DFT results

At the PET-OMat-S (machine-learned potential) level, LaScAl2N4 (space group R-3m, rhombohedral) shows a minimum optical phonon frequency ω_min at the Γ point (imaginary modes negative) of 42.71 cm-1. According to PET-OMAD-S (machine-learned potential), an ultrathin sheet of indium monosulfide has a minimum optical phonon frequency ω_min at the Γ point (imaginary modes negative) of 32.22 cm-1. At the SevenNet-l3i5 (machine-learned potential) level, AlGe2TaO6 (space group P4/mmm, tetragonal) shows a minimum optical phonon frequency ω_min at the Γ point (imaginary modes negative) of -305.9 cm-1. According to DFT (PBE), magnesium metasilicate (space group R32, rhombohedral) has a minimum optical phonon frequency ω_min at the Γ point (imaginary modes negative) of 214.6 cm-1 and a mean high-frequency relative permittivity of 3.264. When MgSiO3 (Pbca) is measured, the electronic permittivity is 2.66 (along c, 60 K, polarised infrared reflectance). At the DFT (r2SCAN) level, LiH2OCl (space group Cmcm, orthorhombic) ((100) biaxial strain, ε = -0.75%) shows a minimum optical phonon frequency ω_min at the Γ point (imaginary modes negative) of 97.98 cm-1. At the GFN1-xTB (tight binding) level, CSi2N4 (space group P21/m, monoclinic) (+1% uniaxial deformation along [010]) shows a minimum optical phonon frequency ω_min at the Γ point (imaginary modes negative) of 169.3 cm-1. At the DFT (PBE) level, tin dioxide (space group P6222, hexagonal) shows a minimum optical phonon frequency ω_min at the Γ point (imaginary modes negative) of -93.51 cm-1. At the DFT (PBEsol) level, CdZnF4 (space group Cmmm, orthorhombic) shows a minimum optical phonon frequency ω_min at the Γ point (imaginary modes negative) of 38.04 cm-1. According to DFT (PBE), CdZnS2 (space group P3m1, trigonal) has a minimum optical phonon frequency ω_min at the Γ point (imaginary modes negative) of 53.13 cm-1. According to DFT-LDA, B2NP (space group R3m, rhombohedral) ((11-20) biaxial strain, ε = -0.8%) has a minimum optical phonon frequency ω_min at the Γ point (imaginary modes negative) of 297.1 cm-1. At the PET-OMat-S (machine-learned potential) level, B4N3P (space group Cm) shows a minimum optical phonon frequency ω_min at the Γ point (imaginary modes negative) of 288.3 cm-1. At the MACE-MPA-0 (machine-learned potential) level, 2H-aluminum nitride shows a minimum optical phonon frequency ω_min at the Γ point (imaginary modes negative) of 222.3 cm-1. At the PET-MAD-S 1.6+D3(BJ) (machine-learned potential) level, In4GaN5 (space group R3m, rhombohedral) shows a minimum optical phonon frequency ω_min at the Γ point (imaginary modes negative) of 52.83 cm-1. At the PET-OMat-S (machine-learned potential) level, zinc-blende GaP (space group F-43m) (-3% biaxial strain in the (001) plane, other dimensions held) shows a minimum optical phonon frequency ω_min at the Γ point (imaginary modes negative) of 369.6 cm-1. According to Stillinger-Weber (force field), Zn2STe (space group P3m1, trigonal) has a minimum optical phonon frequency ω_min at the Γ point (imaginary modes negative) of 84.85 cm-1. At the MACE-MPA-0 (machine-learned potential) level, TaSiCSn (space group Pmn21, orthorhombic) (remark: doubtful: it relaxed to a cell whose proportions differ from the given one's by over 8%) shows a minimum optical phonon frequency ω_min at the Γ point (imaginary modes negative) of 47.10 cm-1.